First-principles data

Task: estimate the DFT (r2SCAN) result for HfAlC2 (P4/mmm, #123) (-1.2% uniaxial strain along [001]).
Answer: average lateral strain 0.273 %

Q: What does rev-vdW-DF2 give for Ag2HgSiSTe3 (Cm, #8)?
A: The Hill shear modulus is 10.19 GPa, the polycrystalline Young's modulus (Hill) is 27.52 GPa, the ν_H is 0.351, the longitudinal wave speed c_L in a polycrystal is 2.718 km/s and the aggregate shear-wave velocity V_S is 1.304 km/s.

Task: estimate the DFT (LDA) result for MgZn2Sb2 (C2/m, #12).
Answer: calculated band gap 0.00 eV

Task: estimate the DFT (r2SCAN) result for Mg2Pb3 (R-3m, #166) (remark: without LO-TO splitting).
Answer: ω_max(Γ) 198 cm^-1

Task: estimate the r2SCAN+rVV10 result for CaMnSe2O8 (C2/m, #12) (remark: doubtful).
Answer: hole effective mass (harmonic mean over directions) 3.869 m_0

Task: estimate the DFT-PBEsol result for CdSnPAs (R3m, #160).
Answer: average volume per atom 26.6 Å3/atom

Task: estimate the DFT (LDA) result for La2Zn2PSbO2 (P4mm, #99) (-1.5% uniaxial strain along [100]).
Answer: average volume per atom 18.6 Å3/atom

Task: estimate the hybrid DFT (HSE06) result for Cu4S3O (I-42m, #121).
Answer: frequency of the lowest Γ-point optical mode (negative values denote imaginary frequencies) 103.2 cm^-1

Q: What does hybrid DFT (HSE06) give for A-lanthanum oxide (+0.75% uniaxial strain along [1-100])?
A: The average volume per atom is 16.3 Å3/atom.
Measurements on unstrained La2O3 (Ia-3) find a volume of 18.62 Å³/atom (diffraction).

Task: estimate the DFT-PBEsol result for BeCdGeS3O (P1, #1).
Answer: average volume per atom 18.3 Å3/atom

Task: estimate the hybrid DFT (HSE06) result for BaGeAs2O8 (C2/m, #12).
Answer: calculated minimum vertical band gap 5.173 eV

Q: What does AM05 give for AuSnSb (F-43m, #216)?
A: The average volume per atom is 25.3 Å3/atom.

Task: estimate the HSE06+D3(BJ) result for BiSbSe2Te (P2_1/m, #11).
Answer: conduction-band effective mass 0.13 m_0

Task: estimate the DFT (r2SCAN) result for CuAg2C3N3Se3 (Cm, #8).
Answer: average volume per atom 23.3 Å3/atom

Q: What does r2SCAN+rVV10 give for Hf3TiSe5Te3 (P3m1, #156) (remark: without LO-TO splitting)?
A: The ω_max(Γ) is 282 cm^-1.

Q: What does DFT-PBEsol give for Zr3NbPd2 (P4/mmm)?
A: The length of lattice vector a is 3.370 angstrom, the cell length c is 9.770 angstrom, the mass per unit volume is 8.671 g/cm3 and the mean nearest-neighbour distance is 2.866 angstrom.

Task: estimate the DFT (r2SCAN) result for BaSrZnWO6 (F-43m).
Answer: E_form -2.69 eV per atom

Q: What does PET-OMat-S (machine-learned potential) give for HfPdPb (F-43m)?
A: The E_form is -0.43 eV per atom.

Task: estimate the DFT-PBEsol result for Rb2LiAlH6 (P-3m1, #164).
Answer: static k value 7.8

Task: estimate the DFT-PBEsol result for MgCu (P4/mmm, #123).
Answer: density of states within about 0.4 eV of the Fermi energy 0.294 states/eV per atom, directionally averaged bare plasma frequency 8.552 eV, unscreened plasma energy in the basal plane 8.551 eV, intraband plasma frequency ω_p (E ∥ c) 8.554 eV, ρ × λ (directional average) 8.217 10⁻¹⁶ Ω m² and ab-plane ρ × λ 8.199 10⁻¹⁶ Ω m²

Task: estimate the DFT-PBEsol result for RbO (Immm).
Answer: conduction-band effective mass 0.66 m_0

Task: estimate the SCAN+rVV10 result for Mg2Cd5Te7 (R3m) (remark: doubtful: it includes the strain energy of another functional's geometry).
Answer: E_form -0.59 eV per atom

Q: What does r2SCAN+D3(BJ)-ATM give for Ba2GaNbO6 (Fm-3m, #225) (+3% biaxial strain in the (111) plane, other dimensions held)?
A: The frequency of the lowest Γ-point optical mode (negative values denote imaginary frequencies) is 113.4 cm^-1, the mean high-frequency relative permittivity is 4.758, the directionally averaged long-wavelength refractive index is 2.181 and the refractive index difference n_e − n_o is -0.017.

Q: What does hybrid DFT (HSE06) give for chalcopyrite copper indium diselenide (I-42d, #122)?
A: The calculated minimum vertical band gap is 0.850 eV.
As measured, CuInSe2 (I-42d) has a band gap of 1.02 eV (chalcopyrite).